HSE06 run on cubic Cs2AgTiF6 (No. 225) finished: maximum local spin moment = 0.929 μB
r²SCAN run on tetragonal CrTiN2 (No. 123) finished: magnetic moment per atom = 0.64 Bohr magnetons per atom
PBE run on monoclinic Li6S2HCl (No. 5) finished: mean atomic volume = 17.5 Å³/atom
PBEsol run on C36 TaCo2 finished: mean atomic volume = 12.2 Å³/atom [experimental value: TaCo2 (Fd-3m): volume = 12.59 Å³/atom (diffraction)]
PBEsol run on rutile-type silicon dioxide, under uniaxial strain of +2.4% in the [110] direction, other dimensions fixed finished: minimum optical phonon frequency ω_min at the Γ point (imaginary modes negative) = 222.0 cm-1, relative permittivity ε_r (electronic contribution, averaged over directions) = 3.513 [experimental value: unstrained SiO2 (phase not stated): electronic permittivity = 2.3 (square of refractive index)]
PBEsol run on tetragonal ordered In0.5Al0.5Sb (No. 115), under biaxial strain of -2.25% in the (001) plane, other dimensions fixed finished: minimum optical phonon frequency ω_min at the Γ point (imaginary modes negative) = 39.13 cm-1
PBEsol run on tetragonal LaYAl2O6 (No. 121), uniaxial strain ε = -1.2% along [110] finished: average strain perpendicular to the loading direction = 0.325 %
PBEsol run on Al4SbPAs2 (Pm), +1.5% uniaxial strain along [001], other dimensions held finished: calculated band gap = 0.51 eV
rVV10 run on tetragonal CuZnO2 (No. 99) finished: mean atomic volume = 12.5 Å³/atom
LDA run on rhombohedral BaCaPt3O8 (No. 160) finished: lattice parameter along the a axis = 6.324 Å, cell length c = 15.70 Å, mass density = 8.159 g/cc, ⟨d_NN⟩ = 2.069 Å
LDA run on tetragonal FeCoB2 (No. 119), uniaxial strain ε = +2% along [100] finished: N(E) within ~0.2 eV of E_F = 0.607 states/eV per atom, degree of spin polarisation around E_F = -44.73 %, maximum local spin moment = 1.504 μB
r²SCAN run on rock-salt TaC (Fm-3m) finished: N(E) within ~0.2 eV of E_F = 0.306 states/eV per atom, avg. Fermi velocity v_F = 9.951 10⁵ m/s
r²SCAN run on B27 titanium monosilicide, uniaxial strain ε = +2% along [001] finished: calculated band gap = 0.00 eV [experimental value: unstrained TiSi (Pnma): band gap = 0 eV (metallic, no gap)]
PBE run on orthorhombic TiIr3O8 (No. 65), uniaxial strain ε = -2% along [001] finished: strain energy = 4.650 meV atom⁻¹, axial stress under uniaxial loading (tensile positive) = -6.738 GPa
r²SCAN run on orthorhombic Cu4In3Sn (No. 25), uniaxial strain ε = +1.2% along [001] finished: N(E) within ~0.2 eV of E_F = 0.300 states/eV per atom, axial stress under uniaxial loading (tensile positive) = 1.243 GPa
HSE06@PBE run on polar orthorhombic zirconium oxide, under uniaxial strain of +3% in the [010] direction, other dimensions fixed finished: calculated direct band gap = 5.942 eV [experimental value: unstrained ZrO2 (monoclinic, P21/c): smallest direct gap = 5.3 eV (electron energy loss spectroscopy)]
PBEsol run on cubic CuCo5Se8 (No. 216), in the CuCo5S8 lattice finished: ⟨d_NN⟩ = 2.162 Å, average Se-site bond length (4 nearest neighbors) = 2.214 Å
LDA run on GaAlCO (P3m1), +1.2% uniaxial strain along [0001] finished: N(E) within ~0.2 eV of E_F = 0.086 states/eV per atom
PBE run on rhombohedral Zn3InAlO6 (No. 160), under biaxial strain of +2% in the (0001) plane, other dimensions fixed finished: strain energy = 9.063 meV atom⁻¹, average of the two in-plane principal stresses (tension taken as positive) = 6.011 GPa
B3LYP run on monoclinic CuGaSSe (No. 9), +1.2% isotropic strain within the (100) plane finished: calculated direct band gap = 1.662 eV [experimental value: unstrained CuGaSSe (I-42d): optical gap = 1.92 eV (absorption)]
PBEsol run on trigonal CaMg2Sb2 (No. 164) finished: total (electronic + ionic) dielectric constant = 16.9
LAK run on K2BaGeO4 (I-4) finished: mean atomic volume = 20.4 Å³/atom
PBE run on rhombohedral GaBP2 (No. 160), +0.8% isotropic strain within the (0001) plane finished: minimum optical phonon frequency ω_min at the Γ point (imaginary modes negative) = 129.3 cm-1
HSE03 run on tetragonal Au5HCl4 (No. 139) finished: calculated band gap = 0.67 eV